DFT results

- CaF2 (space group Fm-3m): r2SCAN0 aggregate shear modulus 46.5 GPa, tensile modulus (isotropic) 119 GPa, effective isotropic Poisson ratio 0.285, second-order elastic constant C11 177 GPa, second-order elastic constant C12 50.1 GPa, second-order elastic constant C13 50.1 GPa [experiment: shear modulus = 42.5 GPa (fluorite), Young's modulus = 103 GPa, Poisson's ratio = 0.284 (fluorite, 298 K, Hill average of single-crystal constants, pulse ultrasonic), C11 = 164.2 GPa (single crystal, 298 K), C12 = 44.8 GPa (fluorite, single crystal, 298 K)]
- H-phase Ti2CS: r2SCAN+D3 aggregate shear modulus 147 GPa, tensile modulus (isotropic) 353 GPa, effective isotropic Poisson ratio 0.200, second-order elastic constant C11 364 GPa, second-order elastic constant C12 105 GPa, second-order elastic constant C13 110 GPa [experiment: shear modulus = 128 GPa (hexagonal MAX phase, polycrystal, 298 K, sound velocities), Young's modulus = 292 GPa (hexagonal MAX phase, polycrystal, 298 K, sound velocities), Poisson's ratio = 0.16 (ultrasonic pulse-echo sound velocities)]
- marcasite-type FeSe2 (space group Pnnm): rVV10 aggregate shear modulus 83.6 GPa, tensile modulus (isotropic) 200 GPa, effective isotropic Poisson ratio 0.197, second-order elastic constant C11 200 GPa, second-order elastic constant C12 40.8 GPa, second-order elastic constant C13 76.7 GPa
- Nb4AlC3 (space group P63/mmc): r2SCANh aggregate shear modulus 159 GPa, tensile modulus (isotropic) 388 GPa, effective isotropic Poisson ratio 0.223, second-order elastic constant C11 456 GPa, second-order elastic constant C12 132 GPa, second-order elastic constant C13 141 GPa [experiment: shear modulus = 127 GPa (413 MAX phase), Young's modulus = 306 GPa, Poisson's ratio = 0.2 (413 MAX phase)]
- zircon GdVO4: rev-vdW-DF2 aggregate shear modulus 45.9 GPa, tensile modulus (isotropic) 123 GPa, effective isotropic Poisson ratio 0.339, second-order elastic constant C11 231 GPa, second-order elastic constant C12 43.8 GPa, second-order elastic constant C13 80.3 GPa
- rock-salt HfN: optB88-vdW aggregate shear modulus 154 GPa, tensile modulus (isotropic) 390 GPa, effective isotropic Poisson ratio 0.266, second-order elastic constant C11 602 GPa, second-order elastic constant C12 116 GPa, second-order elastic constant C13 116 GPa [experiment: shear modulus = 174 GPa (rock salt), Young's modulus = 420 GPa (ceramic, 298 K, 5% porosity), Poisson's ratio = 0.25 (cubic), C11 = 679 GPa (rock salt), C12 = 119 GPa (295 K, neutron scattering)]
- alpha-CuInSe2: vdW-DF-cx aggregate shear modulus 20.5 GPa, tensile modulus (isotropic) 55.3 GPa, effective isotropic Poisson ratio 0.348, second-order elastic constant C11 76.0 GPa, second-order elastic constant C12 52.4 GPa, second-order elastic constant C13 52.5 GPa [experiment: shear modulus = 21.81 GPa (polycrystal, 295 K, from pulse-echo speeds of sound), Young's modulus = 58.94 GPa (polycrystal, 295 K, from pulse-echo speeds of sound), Poisson's ratio = 0.35 (polycrystal, 295 K, from pulse-echo speeds of sound)]
- antifluorite Mg2Sn (space group Fm-3m): r2SCAN aggregate shear modulus 36.5 GPa, tensile modulus (isotropic) 86.6 GPa, effective isotropic Poisson ratio 0.187, second-order elastic constant C11 88.5 GPa, second-order elastic constant C12 24.9 GPa, second-order elastic constant C13 24.9 GPa [experiment: shear modulus = 34.2 GPa (single crystal, isotropic average of measured single-crystal elastic constants), C11 = 82.4 GPa (300 K), C12 = 20.8 GPa (300 K)]
- NdPO4 (space group P21/c): vdW-DF2 aggregate shear modulus 54.7 GPa, tensile modulus (isotropic) 141 GPa, effective isotropic Poisson ratio 0.289, second-order elastic constant C11 233 GPa, second-order elastic constant C12 64.3 GPa, second-order elastic constant C13 67.5 GPa [experiment: shear modulus = 61 GPa (polycrystal), Young's modulus = 157 GPa (polycrystal)]
- NaVSi2O6 pyroxene: optB88-vdW aggregate shear modulus 68.0 GPa, tensile modulus (isotropic) 170 GPa, effective isotropic Poisson ratio 0.252, second-order elastic constant C11 222 GPa, second-order elastic constant C12 88.5 GPa, second-order elastic constant C13 52.4 GPa
- rock-salt CaSe: LDA aggregate shear modulus 37.9 GPa, tensile modulus (isotropic) 93.1 GPa, effective isotropic Poisson ratio 0.229, second-order elastic constant C11 133 GPa, second-order elastic constant C12 19.5 GPa, second-order elastic constant C13 19.5 GPa
- orthorhombic CaZrO3: BLYP aggregate shear modulus 85.0 GPa, tensile modulus (isotropic) 213 GPa, effective isotropic Poisson ratio 0.254, second-order elastic constant C11 275 GPa, second-order elastic constant C12 80.1 GPa, second-order elastic constant C13 99.6 GPa [experiment: Young's modulus = 180 GPa (ceramic)]